In2Te3 (space group Imm2, #44) by HSE06+D3 => calculated band gap 1.01 eV; vs expt.: In2Te3 (sphalerite, high-temperature, F-43m): band gap 1.0 eV (298 K, approximate)
beta-CdTeO3 (space group Pnma), on the r2SCAN structure by G0W0 from HSE06 => calculated band gap 4.72 eV; vs expt.: CdTeO3 (phase not stated): band gap 3.9 eV (direct)
InBiBa2Se5 (space group Cmc21, #36), using the r2SCAN-rVV10 relaxed structure by r2SCAN0 => calculated band gap 2.62 eV; vs expt.: band gap 1.4 eV
vacancy-ordered double perovskite Rb2TeBr6 (space group Fm-3m, #225) by r2SCANh => calculated band gap 2.61 eV; vs expt.: optical gap 2.07 eV (powder, UV-visible absorption edge)